Simulation summary

Cs3PtO2 (P42/mnm) | DFT (PBE) | heat of formation: -0.93 eV atom⁻¹
BaLi$_2$ (P6/mmm, No. 191) | PET-OMat-S (machine-learned potential) | heat of formation: 0.06 eV atom⁻¹
SnGe$_4$S$_5$ (R3m, No. 160) | PET-OMat-S (machine-learned potential) | heat of formation: -0.26 eV atom⁻¹
β-Ge$_3$N$_4$ (P6$_3$/m, No. 176) | PBE+D3 (remark: doubtful: it includes the strain energy of another functional's geometry) | heat of formation: -0.03 eV atom⁻¹ [experiment: Ge3N4 (phase not stated): formation enthalpy = -0.099 eV/atom (298 K)]
LaIr$_3$Ge$_2$ (P6/mmm, No. 191) | PET-MAD-S 1.6 (machine-learned potential) | heat of formation: -0.72 eV atom⁻¹
Mn$_6$SnGeC$_2$ (P4/mmm, No. 123) | DFT-LDA (remark: doubtful: it includes the strain energy of another functional's geometry) | heat of formation: -0.10 eV atom⁻¹
layered LiNiO$_2$ (R$\bar{3}$m, No. 166) | DFT (PBE) (remark: doubtful: it includes the strain energy of another functional's geometry) | heat of formation: -1.29 eV atom⁻¹ [experiment: formation enthalpy = -593.2 kJ/mol (powder, 298 K, high-temperature oxide melt drop solution calorimetry)]
Ba$_2$AlTaO$_6$ (P4/mmm, No. 123) | SevenNet-0+D3(BJ) (machine-learned potential) | heat of formation: -3.08 eV atom⁻¹
MgCNi$_3$ (Pm$\bar{3}$m, No. 221) | DFT (PBE) | heat of formation: -0.17 eV atom⁻¹
Ga$_3$AlB$_2$P$_6$ (Cm, No. 8) | r2SCAN meta-GGA (remark: doubtful: it includes the strain energy of another functional's geometry) | heat of formation: -0.36 eV atom⁻¹
Sb$_2$RuFeO$_6$ (Pmm2, No. 25) | DFT (PBEsol) (remark: doubtful) | heat of formation: -1.02 eV atom⁻¹
LiMgAlF$_6$ (P$\bar{3}$1c, No. 163) | SevenNet-0 (machine-learned potential) | heat of formation: -3.40 eV atom⁻¹
K2NaNb3Se9 (P3m1) | RPBE (remark: doubtful: it includes the strain energy of another functional's geometry) | heat of formation: -0.70 eV atom⁻¹
rock-salt LaTe | WC | heat of formation: -1.60 eV atom⁻¹ [experiment: formation enthalpy = -279.2 kJ/mol (298 K, Knudsen effusion mass spectrometry)]
LiNi$_3$Cu$_3$Sn (Amm2, No. 38) | DFT (PBEsol) | heat of formation: -0.06 eV atom⁻¹
Cu$_2$InAlS$_4$ (P$\bar{3}$m1, No. 164) | DFT (PBE) | heat of formation: -0.52 eV atom⁻¹